Simulation summary

Calculations on the (110) surface of Sc4PdAg3 (P4/mmm) (9.4 Å film) with hybrid DFT (HSE06) yield a calculated E_gap of 0.00 eV.

With LAK, we obtain for hexagonal Hf-Pd-Bi compound HfPdBi (P6̄2m) a calculated E_gap of 0.00 eV.

Calculations on a (110)-oriented surface of monoclinic BaPdO₃ (barium palladium oxide) (C2/m) (9.7-Å-thick slab) with hybrid DFT (HSE06) yield a calculated E_gap of 3.22 eV.

Calculations on a (110) film of Pt3Pd2 (about 8 Å thick ({100} on the underlying cubic axes), with Au for the outermost Pd) with hybrid DFT (HSE06) yield a calculated E_gap of 0.00 eV.

Calculations on Fe2PtPdNi2 (P4/mmm) with HSE12s yield a calculated E_gap of 0.00 eV.

With hybrid DFT (HSE06), we obtain for a (110) film of Nb-Mo compound NbMo (slab thickness of about 9 Å) a calculated E_gap of 0.00 eV.

Calculations on an orthorhombic Sc-Zr-In compound ScZr₄In(010) slab (Cmmm) (14.1-Å-thick slab) with HISS yield a calculated E_gap of 0.00 eV.

With hybrid DFT (HSE06), we obtain for VCr7 (I4/mmm) a calculated E_gap of 0.00 eV.

With TASK, we obtain for the (10-10) surface of Mg3N2 (P63/mmc) (9.0 Å film) a calculated E_gap of 1.38 eV. As measured, bulk Mg3N2 (Ia-3) has a band gap of 2.8 eV.

Calculations on a tetragonal ordered Ga₀.₅Al₀.₅Bi(110) slab (I4̄2d) (9.0-Å-thick slab) with DFT (PBEsol) yield a calculated E_gap of 0.36 eV.

Calculations on a (112̄0)-oriented surface of trigonal LiSrZnF₆ (lithium strontium zinc fluoride) (P312) (10.3-Å-thick slab) with HSE12s yield a calculated E_gap of 0.00 eV.

Calculations on a (100)-oriented surface of monoclinic Sn₂MnTe₄ (tin manganese telluride) (C2/m) (13.5-Å-thick slab) with hybrid DFT (HSE06) yield a calculated E_gap of 0.00 eV.

Calculations on a tetragonal Sc-Zr-Ru-Ga compound ScZrRuGa(110) slab (P4mm) (6.9-Å-thick slab) with rev-vdW-DF2 yield a calculated E_gap of 0.00 eV.

With DFT (r2SCAN), we obtain for rhombohedral Zr-Au-Cu-Ni compound ZrAuCuNi₃ (R3m) a calculated E_gap of 0.00 eV.

With DFT (r2SCAN), we obtain for a (001)-oriented surface of tetragonal Pb₈Te (lead telluride) (I4/mmm) (7.5-Å-thick slab) a calculated E_gap of 0.00 eV.

With hybrid DFT (HSE06), we obtain for rhombohedral GePt₂SiZr₂ (R3m) a calculated E_gap of 1.67 eV.